First-principles data

MoNbS<sub>2</sub>Se<sub>2</sub> (P3m1); vdW-DF-C09; density of states within about 0.2 eV of the Fermi energy 0.476 states/eV per atom
AuS<sub>2</sub>Sb (C2/m), at 4 GPa; GGA-PBEsol (remark: doubtful); volume 19 Å³ per atom
FeLuTe<sub>3</sub> (Pm-3m); LDA (remark: doubtful); net magnetic moment μ 0.3 μ_B/atom
NbWMo2S8 (Imm2), +1.5% biaxial strain in the (010) plane; PBE+D3(BJ) (remark: doubtful); density of states within about 0.4 eV of the Fermi energy 0.226 states/eV per atom
AlInO<sub>6</sub>Sc<sub>2</sub> (R3); r²SCANh; theoretical smallest direct gap 5.368 eV
PtZnZr<sub>4</sub> (C2/m); MACE-MPA-0 (machine-learned potential); volume 20 Å³ per atom
MoSSe, sheet; r²SCAN (remark: doubtful); electron affinity χ 4.6 eV
beta-trisilicon tetranitride (P6<sub>3</sub>/m), -3% uniaxial strain along [1-100]; CHGNet 0.3.0 (machine-learned potential); volume 11 Å³ per atom; vs lab value: unstrained Si3N4 (P63/m): volume 10.42 Å³/atom (diffraction)